First-principles data

When Ag6SiSO8 in No. 141 is calculated with r2SCAN meta-GGA, the theoretical widest DOS gap near the Fermi level EF is 1.022 eV and the theoretical highest occupied to lowest unoccupied eigenvalue gap is 0.090 eV.
When N-site S (SN) (next to 2 Mg and 2 Ta) in Ta2MgN4 in No. 63 (site fraction 1/24) is calculated with r2SCAN+D3(BJ)-ATM, the theoretical widest DOS gap near the Fermi level EF is 0.711 eV and the theoretical highest occupied to lowest unoccupied eigenvalue gap is 0.000 eV.
When the neutral Na self-interstitial (Na_i) in NaGeP in No. 160 (48-atom simulation cell) is calculated with AM05, the theoretical widest DOS gap near the Fermi level EF is 0.528 eV and the theoretical highest occupied to lowest unoccupied eigenvalue gap is 0.000 eV.
When Cd-site Ge (GeCd) in chalcopyrite CdSiAs2 (site fraction 1/10) is calculated with HSE06 hybrid DFT, the theoretical widest DOS gap near the Fermi level EF is 0.706 eV and the theoretical highest occupied to lowest unoccupied eigenvalue gap is 0.706 eV. In experiments on undoped CdSiAs2 (I-42d), the band gap is 1.55 eV.
We ran HSE06 hybrid DFT on a neutral La-on-Rb antisite defect (LaRb) (site 2 of 2) in LaRb3Cl6 in No. 148 (30-atom simulation cell) and found that its theoretical widest DOS gap near the Fermi level EF is 5.663 eV and its theoretical highest occupied to lowest unoccupied eigenvalue gap is 0.862 eV.
When clinoenstatite-type MgGeO3 is calculated with OFR2, the theoretical widest DOS gap near the Fermi level EF is 2.852 eV and the theoretical highest occupied to lowest unoccupied eigenvalue gap is 2.852 eV. When MgGeO3 (Pbca) is measured, the optical gap is 5.68 eV (polycrystal, 295 K, diffuse reflectance).
When P-site N (NP) (next to 2 Al and 2 B) in AlB2P2As in No. 5 (site fraction 1/12) is calculated with HSE06 hybrid DFT, the theoretical widest DOS gap near the Fermi level EF is 1.351 eV and the theoretical highest occupied to lowest unoccupied eigenvalue gap is 1.351 eV.
We ran DSH on AgI in No. 186 and found that its theoretical widest DOS gap near the Fermi level EF is 3.323 eV and its theoretical highest occupied to lowest unoccupied eigenvalue gap is 3.323 eV. Experiment gives AgI (wurtzite, P63mc) a band gap of 2.8 eV (300 K).
We ran DFT (PBEsol) on Sr2GeO4 in No. 11 and found that its theoretical widest DOS gap near the Fermi level EF is 3.602 eV and its theoretical highest occupied to lowest unoccupied eigenvalue gap is 3.602 eV.
When Hg-site Ga (GaHg) in WHgO4 in No. 15 (site fraction 1/4) is calculated with rVV10, the theoretical widest DOS gap near the Fermi level EF is 2.193 eV and the theoretical highest occupied to lowest unoccupied eigenvalue gap is 0.000 eV.
When the neutral Ga self-interstitial (Ga_i) in Ga6P2AsSb3 in No. 1 (24-atom simulation cell) is calculated with HSE06 hybrid DFT, the theoretical widest DOS gap near the Fermi level EF is 0.668 eV and the theoretical highest occupied to lowest unoccupied eigenvalue gap is 0.000 eV.
We ran r2SCAN meta-GGA on Zn-site Ga (GaZn) (site 2 of 2) in Zn2CdTe3 in No. 20 (site fraction 1/8) and found that its theoretical widest DOS gap near the Fermi level EF is 0.931 eV and its theoretical highest occupied to lowest unoccupied eigenvalue gap is 0.000 eV.
We ran rVV10 on N substituting for O (2-fold site) in CuSO3 in C2/m (1 in 18) and found that its theoretical widest DOS gap near the Fermi level EF is 2.137 eV and its theoretical highest occupied to lowest unoccupied eigenvalue gap is 0.147 eV.
When Ta-site Ti (TiTa) in TaLa2KO6 in No. 146 (site fraction 1/4) is calculated with r2SCAN meta-GGA, the theoretical widest DOS gap near the Fermi level EF is 3.592 eV and the theoretical highest occupied to lowest unoccupied eigenvalue gap is 0.214 eV.
We ran r2SCAN meta-GGA on a neutral P-on-As antisite defect (PAs) (site 1 of 3) in Al5In2P4As3 in No. 160 (42-atom simulation cell) and found that its theoretical widest DOS gap near the Fermi level EF is 1.120 eV and its theoretical highest occupied to lowest unoccupied eigenvalue gap is 1.120 eV.
We ran HSE06 hybrid DFT on Si substituting for C in RbC2O2 in P-1 (1 in 12) and found that its theoretical widest DOS gap near the Fermi level EF is 3.858 eV and its theoretical highest occupied to lowest unoccupied eigenvalue gap is 3.858 eV.